Calculations on CoFe (space group Cmmm) with GGA-PBEsol (remark: doubtful) yield an electronic density of states near the Fermi level (within about 0.2 eV) of 0.900 states/eV per atom and a spin polarization near the Fermi level of -64.42 %.
With r2SCAN+rVV10, we obtain for MoSn3S8 (space group R-3m) (-1.2% biaxial strain in the (11-20) plane) a maximum local spin moment of 1.569 μ_B.
Calculations on W2RuAl5 (space group P4/mmm) with MACE-MPA-0 (machine-learned potential) yield an elastic modulus C11 of 206.4 GPa, an elastic modulus C12 of 209.8 GPa, an elastic modulus C13 of 122.3 GPa, an elastic modulus C33 of 273.6 GPa and an elastic modulus C44 of 79.18 GPa.
With DFT-LDA, we obtain for MgTiS3 (space group P1) (+1.5% shear strain between [100] and [010]) a strain energy of 0.421 meV atom⁻¹ and a shear stress τ of 0.491 GPa.
With PBE+U, we obtain for GdMn4Zn8 (space group I4/mmm) a net magnetic moment μ of 0.31 μB/atom.
With WC, we obtain for MnS (space group P63/mmc) (at 6 GPa) an electronic DOS g(EF) of 0.110 states/eV per atom and a maximum local spin moment of 3.355 μ_B. When MnS (α, Fm-3m) at ambient pressure is measured, the ordered moment is 5 μB (for Mn, 4.2 K).
With GFN1-xTB (tight binding), we obtain for a two-dimensional (2D) nanosheet of NbWS4 (+4% biaxial strain in its plane) an electronic density of states near the Fermi level (within about 0.2 eV) of 0.934 states/eV per atom, a strain energy of 28.81 meV atom⁻¹ and an average in-plane stress (tensile positive) of 3.360 N/m.
With HSE06@PBE, we obtain for Rb4Ca3CdCl12 (space group Im-3m) a calculated minimum direct band gap of 6.216 eV.
Calculations on SrCaRuO4 (space group I4mm) with GGA-PBE (remark: doubtful) yield a net magnetic moment μ of 0.04 μB/atom.
Calculations on SnGe6C (space group P3m1) (+3% uniaxial strain along [0001]) with DFT-LDA yield an electronic density of states near the Fermi level (within about 0.2 eV) of 0.060 states/eV per atom, a strain energy of 10.06 meV atom⁻¹ and an axial stress under uniaxial loading (tensile positive) of 5.153 GPa.
Calculations on Sc2In2As3N (space group I4/mmm) with r²SCAN (remark: doubtful) yield an electronic density of states near the Fermi level (within about 0.2 eV) of 0.136 states/eV per atom.
With DFT-LDA, we obtain for galena (PbS) (space group Fm-3m) (at 6 GPa) (remark: without LO-TO splitting) a top zone-centre optical mode of 111 cm^-1. When PbS (Fm-3m) at ambient pressure is measured, the highest zone-centre phonon is 65 cm⁻¹ (at 300 K).